Task: estimate the rev-vdW-DF2 result for a free-standing 2D crystal of GST124 [No. 160] (1 layer) (remark: doubtful).
Answer: ionization energy 4.72 eV

Task: estimate the PET-MAD-S 1.6 (machine-learned potential) result for Ca4Si6BC [No. 146].
Answer: shear modulus (Hill average) 35.82 GPa, Young's modulus (Hill average) 93.11 GPa, highest zone-centre vibration of the computed cell 607.8 cm⁻¹ and energy of mixing from Ca2Si3C and Ca2Si3B in the R32 structure -9.984 meV/atom

Q: What does HSE06@PBE give for a cesium selenide(001) slab [No. 62] (21.4 Å film)?
A: The calculated smallest direct gap is 2.425 eV.

Q: What does WC give for a Sn-on-Ga substitution (Sn_Ga) (site 1 of 3) in Ga2AlP3 [No. 21] (1 in 8)?
A: The calculated widest gap near the Fermi level is 1.145 eV and the calculated gap between filled and empty levels is 0.000 eV.

Q: What does PET-OMAD-S (machine-learned potential) give for Ta2Si3C5 [No. 160]?
A: The shear modulus (Hill average) is 94.61 GPa, the Young's modulus (Hill average) is 246.0 GPa, the elastic constant C11 is 372.6 GPa, the elastic constant C12 is 101.5 GPa, the elastic constant C13 is 123.5 GPa and the elastic constant C33 is 407.9 GPa.

Q: What does DFT-PBE give for a zinc-blende indium phosphide(110) slab (8.3 Å film)?
A: The surface energy is 0.57 J/m².
Measurements on it find a surface energy of 0.86 J/m² ((110) face, fracture surface energy).

Task: estimate the PET-OMat-S (machine-learned potential) result for a neutral Al vacancy (site 2 of 2) in GaAl2Sb3 [P3m1] (24-atom cell, from the pure elements).
Answer: formation energy 2.27 eV

Q: What does WC give for the (100) surface of W2MoSi6 [C2/m] (7.8 Å film) (remark: doubtful: it includes the strain energy of another functional's geometry)?
A: The surface energy is 2.66 J/m².

Task: estimate the DFT-PBEsol result for a neutral Se vacancy defect (Vac_Se) (site 2 of 2) in Hg6SSe2Te3 [No. 156] (36-atom cell) (remark: doubtful).
Answer: net spin moment of the cell 0.179 μB and largest spin moment on one atom 0.029 μB

Q: What does DFT-PBEsol give for the (001) surface of Ir2SbAsS2 [P21] (17.7 Å film)?
A: The mean distance to the nearest neighbour is 2.376 Å, the distance between the film's outermost nuclei is 16.51 Å and the shortest distance between two atoms is 2.233 Å.

Q: What does PBE+D3(BJ) give for a neutral S vacancy defect (Vac_S) in ordered W0.5Mo0.5S0.5Se1.5 [No. 156] (24-atom cell)?
A: The mean outward shift of the defect site's first shell of neighbours is -0.047 Å and the largest shift of a host atom is 0.054 Å.

Task: estimate the PET-OMat-S (machine-learned potential) result for a neutral P vacancy defect (Vac_P) (site 1 of 6) in beta-ruthenium tetraphosphide (30-atom cell, P-rich).
Answer: formation energy 3.14 eV

Q: What does DFT-HSE06 give for an ordered Mg0.5Zn0.5O(11-20) slab [No. 156] (8.2 Å film)?
A: The calculated band gap is 3.70 eV.
When Mg0.5Zn0.5O (alloy) is measured, the band gap is 4.5 eV (film).

Task: estimate the DFT (LDA) result for a free-standing 2D crystal of TiSnS4 [No. 12] (2 layers) (remark: doubtful).
Answer: density of states within about 0.2 eV of the Fermi level 0.184 states/eV per atom

Q: What does DFT-PBEsol give for a GeSc2SeTe3(010) slab [No. 44] (8.7 Å film)?
A: The mean distance to the nearest neighbour is 2.695 Å, the distance between the film's outermost nuclei is 6.264 Å and the shortest distance between two atoms is 2.550 Å.

Task: estimate the DFT (LDA) result for NiAs-type MoN [P63/mmc].
Answer: volume 9.7 Å³ per atom
When MoN (P63mc) is measured, the volume is 10.01 Å³/atom (diffraction).

Q: What does DFT-PBE give for a neutral La vacancy defect (Vac_La) in rock-salt lanthanum arsenide [No. 225] (54-atom cell) (remark: doubtful)?
A: The density of states within about 0.4 eV of the Fermi level is 0.297 states/eV per atom.

Q: What does optB88-vdW give for the (010) surface of PtGe2 [Pnnm] (12.4 Å film)?
A: The surface energy is 1.16 J/m².

Q: What does PW91 give for a wurtzite beryllium oxide(11-20) slab (5.4 Å film) (remark: doubtful: it includes the strain energy of another functional's geometry)?
A: The surface energy is 1.39 J/m².

Task: estimate the DFT (LDA) result for an ordered PbTe0.5S0.5(11-20) slab [No. 166] (6.7 Å film) (remark: doubtful: it includes the strain energy of another functional's geometry).
Answer: surface energy 0.64 J/m²

Q: What does LAK give for a C-on-N substitution (C_N) (next to 6 Zr) in ordered Hf0.25Zr0.75N [No. 221] (1 in 32)?
A: The density of states within about 0.4 eV of the Fermi level is 0.322 states/eV per atom.

Task: estimate the DFT (LDA) result for a free-standing 2D crystal of α-germanium selenide [No. 62] (5 layers).
Answer: electron affinity 4.20 eV
Experiment gives GeSe (Pnma) an electron affinity of 4.27 eV (ionisation energy less the band gap).

Q: What does DFT-PBE give for a free-standing 2D crystal of Bi3SbSe4Te2?
A: The energy of mixing from Bi2Se2Te and Sb2Se2Te as such sheets is 0.432 meV/atom.

Q: What does DFT-PBE give for a calcium hexaboride(110) slab [No. 221] (11.7 Å film)?
A: The surface energy is 2.95 J/m².

Q: What does DFT (LDA) give for neutral W on the Hf site (W_Hf) in HfW3Al2C2 [No. 156] (32-atom cell)?
A: The mean outward shift of the defect site's first shell of neighbours is -0.030 Å and the largest shift of a host atom is 0.099 Å.

Task: estimate the rSCAN result for Ti2AlC MAX phase.
Answer: density of states within about 0.4 eV of the Fermi level 0.352 states/eV per atom

Task: estimate the DFT-PBE result for the (100) surface of Ga2PSb [Pmn21] (4.1 Å film).
Answer: surface energy 0.35 J/m²

Task: estimate the MACE-MPA-0 (machine-learned potential) result for tin dioxide [No. 155].
Answer: volume 26.8 Å³ per atom
As measured, SnO2 (P42/mnm) has a volume of 11.92 Å³/atom (diffraction).

Q: What does PET-OMat-S (machine-learned potential) give for neutral Cu in an interstitial position (Cu_i) in Si6C5Ge [No. 8] (24-atom cell, from the pure elements)?
A: The formation energy is 3.74 eV.

Task: estimate the DFT-PBEsol result for a (001)-oriented film of cesium iodide (about 8 Å thick, with Rb for the outermost Cs).
Answer: mean distance to the nearest neighbour 3.557 Å, height between the outermost atoms 3.663 Å and distance from a replaced site to the nearest atom of the rest of the film 3.557 Å

Q: What does PBE+D3(BJ) give for TaW2MoSe8 [No. 25]?
A: The lattice constant a is 3.318 Å, the lattice constant b is 12.66 Å and the lattice constant c is 5.752 Å.

Task: estimate the rev-vdW-DF2 result for a C-on-N substitution (C_N) (site 4 of 4) in α-silicon nitride [No. 159] (1 in 16).
Answer: calculated widest gap near the Fermi level 3.300 eV and calculated gap between filled and empty levels 0.940 eV
Measurements on undoped Si3N4 (P31c) find an optical gap of 5.6 eV (powder, diffuse reflectance edge).